Calculated properties

* molybdenum rhenium selenide (MoReSe4) (space group P-6m2): LDA density of states within about 0.2 eV of the Fermi energy 0.627 states/eV per atom, highest spin moment of any atom 0.000 Bohr magnetons
* CdZnPBr (space group R3m): LDA density of states within about 0.2 eV of the Fermi energy 0.132 states/eV per atom, Fermi velocity averaged over the Fermi surface 5.923 10⁵ m/s
* platinum palladium silicide (Pt3PdSi4) (space group Pm), +1.2% biaxial strain in the (100) plane: PBEsol density of states within about 0.2 eV of the Fermi energy 0.238 states/eV per atom, energy relative to the unstrained structure 3.850 meV per atom, average in-plane stress (tensile positive) 3.506 GPa
* titanium rhenium selenide (TiReSe4) (space group P-6m2), at 1.5 GPa: vdW-DF-cx density of states within about 0.2 eV of the Fermi energy 0.744 states/eV per atom
* WVS3Se (space group P3m1), +3% uniaxial strain along [11-20]: r2SCAN density of states within about 0.2 eV of the Fermi energy 0.098 states/eV per atom, spin polarization ratio near the Fermi energy -53.41 %, highest spin moment of any atom 1.007 Bohr magnetons
* ScZrVMn (space group Pmmm), +6.75% shear strain between [100] and [010]: PBE (remark: not the ground state) density of states within about 0.2 eV of the Fermi energy 1.228 states/eV per atom, Fermi velocity averaged over the Fermi surface 2.345 10⁵ m/s, spin polarization ratio near the Fermi energy -48.35 %, highest spin moment of any atom 2.686 Bohr magnetons, energy relative to the unstrained structure 10.08 meV per atom, shear stress component 2.834 GPa
* C15 CaPd2 (space group Fd-3m), at 4 GPa: revTPSS density of states within about 0.2 eV of the Fermi energy 0.567 states/eV per atom
* CoPt3Ge2Si2 (space group Pm), on the lattice of CoNi3Ge2Si2: PBEsol density of states within about 0.2 eV of the Fermi energy 0.234 states/eV per atom
* cobalt nickel silicide (CoNiSi2) (space group P21): PBE density of states within about 0.2 eV of the Fermi energy 0.403 states/eV per atom
* scandium zinc silicide (Sc2ZnSi) (space group P4/mmm), at 3 GPa: r2SCAN density of states within about 0.2 eV of the Fermi energy 0.580 states/eV per atom, Fermi velocity averaged over the Fermi surface 3.230 10⁵ m/s
* thallium carbide (Tl4C3) (space group R-3m): PW91 density of states within about 0.2 eV of the Fermi energy 0.172 states/eV per atom
* hcp Co (space group P63/mmc): PBE density of states within about 0.2 eV of the Fermi energy 0.884 states/eV per atom, Fermi velocity averaged over the Fermi surface 3.350 10⁵ m/s, spin polarization ratio near the Fermi energy -64.74 %, highest spin moment of any atom 1.661 Bohr magnetons [measured: ordered moment = 1.71 μB (powder, for Co)]
* PbSnO2S (space group I4mm): LDA density of states within about 0.2 eV of the Fermi energy 0.354 states/eV per atom
* gallium phosphide (GaP) (space group P63/mmc): AM05 density of states within about 0.2 eV of the Fermi energy 0.363 states/eV per atom
* tungsten aluminum nitride (WAlN2) (space group P63/mmc): PBE density of states within about 0.2 eV of the Fermi energy 0.314 states/eV per atom
* niobium molybdenum sulfide (NbMoS3) (space group P21/m), +2.25% shear strain between [001] and [010]: WC density of states within about 0.2 eV of the Fermi energy 0.355 states/eV per atom
* Au2In3Sb (space group R3m), +1% biaxial strain in the (0001) plane: PBE density of states within about 0.2 eV of the Fermi energy 0.368 states/eV per atom, average in-plane stress (tensile positive) 0.709 GPa
* PtTe2 (space group P-3m1): vdW-DF2 (remark: doubtful: it relaxed to a cell whose proportions differ from the given one's by over 8%) density of states within about 0.2 eV of the Fermi energy 0.413 states/eV per atom, Fermi velocity averaged over the Fermi surface 4.169 10⁵ m/s
* Ag-Cu-In compound AgCu2In (space group F-43m): r2SCAN+rVV10 density of states within about 0.2 eV of the Fermi energy 0.258 states/eV per atom, Fermi velocity averaged over the Fermi surface 13.37 10⁵ m/s
* Ir2FeSn (space group Fm-3m): r2SCAN density of states within about 0.2 eV of the Fermi energy 1.078 states/eV per atom, Fermi velocity averaged over the Fermi surface 2.680 10⁵ m/s, spin polarization ratio near the Fermi energy -57.24 %, highest spin moment of any atom 3.241 Bohr magnetons
* zirconium hafnium iridium silicide (ZrHf2IrSi4) (space group Pm): LDA density of states within about 0.2 eV of the Fermi energy 0.379 states/eV per atom
* La2MoSbSe2 (space group P-4m2): PBE density of states within about 0.2 eV of the Fermi energy 0.818 states/eV per atom
* palladium tantalum niobium selenide (PdTaNbSe6) (space group Cm), -0.75% biaxial strain in the (001) plane: rVV10 density of states within about 0.2 eV of the Fermi energy 0.171 states/eV per atom, energy relative to the unstrained structure 0.831 meV per atom, average in-plane stress (tensile positive) -0.775 GPa
* Co-Fe-Al compound Co2FeAl (space group Fm-3m), +1% uniaxial strain along [001]: vdW-DF-cx (remark: doubtful) density of states within about 0.2 eV of the Fermi energy 0.276 states/eV per atom, spin polarization ratio near the Fermi energy 60.14 %